crystal	symmetry	case	method	volume [Å³ per atom]	observed
tetragonal Sc3Ni4Sb4	I-42m, No. 121	-	DFT-PBE	20.4	-
orthorhombic Li2Mn4CdAs4	Pmm2, No. 25	-	DFT-r2SCAN	20.6	-
orthorhombic Cs2CuVSe4	Fddd, No. 70	-	DFT-PBE	33.8	-
tetragonal YScSbF	I4/mmm, No. 139	-	r²SCAN+rVV10	20.3	-
trigonal HfAs2O6F2	P-3, No. 147	without spin polarization	r²SCAN+rVV10	15.1	-
trigonal CdInAsS	P3m1, No. 156	-	DFT-r2SCAN	27.1	-
Ba2MnGaO5	Imma	-	r²SCAN+U	14.7	-
Sc2Zr3Os4Cl2	P-4m2	-	DFT-PBE	20.3	-
tetragonal CaZnF4	I4_1/a, No. 88	-	r²SCAN+rVV10	12.4	volume = 13.00 Å³/atom (diffraction)
CsPSO6	P21/m	-	r²SCAN+rVV10	14.3	-
K2CrCl4	Cmce	-	r²SCAN+rVV10	26.6	-
orthorhombic PbMnF4	Fdd2, No. 43	-	PBE+U	15.8	-
YHBr2	P63/mmc	-	HSE06+D3	21.1	-
monoclinic MnCoB2	P2_1/m, No. 11	-	DFT-PBE	8.0	-
tetragonal Ta4MoSb2	I4/mmm, No. 139	-	DFT-r2SCAN	18.5	-
tetragonal TiPt2Zn	I4/mmm, No. 139	-	DFT-r2SCAN	14.7	-
monoclinic gallium tantalate (GaTaO4)	P2_1, No. 4	-	HSEsol	10.0	-
orthorhombic GaCr2WO8	Imm2, No. 44	-	r²SCAN+U	10.2	-
triclinic Ni2MnF8	P-1, No. 2	-	r²SCAN+rVV10	11.6	-
rhombohedral CsPt2Se3	R-3m, No. 166	-	DFT-PBE	30.0	-
cubic Li3Si	Fm-3m, No. 225	-	DFT-PBE	14.5	-
rhombohedral LiMgTl2	R-3m, No. 166	-	DFT-r2SCAN	23.5	-
monoclinic LiMnPd2O6	C2/m, No. 12	-	r²SCAN+U	11.6	-
orthorhombic CuSbF7	Imma, No. 74	-	DFT-PBE	17.8	-
tetragonal W4Al	I4/m, No. 87	without spin polarization	DFT-PBE	15.9	-
monoclinic silver tetrachloroaurate (AgAuCl4)	C2/c, No. 15	-	DFT-PBE	30.0	-
rhombohedral RaLaCoTiO6	R-3, No. 148	-	r²SCAN+U	12.6	-
trigonal Hf5Zr4C	P-3m1, No. 164	without spin polarization	DFT-r2SCAN	21.1	-
rhombohedral NiMnSe2	R3m, No. 160	-	DFT-r2SCAN	20.2	-
rhombohedral LiYCdTe3	R3m, No. 160	-	r²SCAN+rVV10	32.4	-
monoclinic NaAgF4	C2/m, No. 12	-	DFT-r2SCAN	14.5	NaAgF4 (I4/mcm): volume = 13.50 Å³/atom (diffraction)
rhombohedral CsLaAuSb	R3m, No. 160	-	r²SCAN+rVV10	40.5	-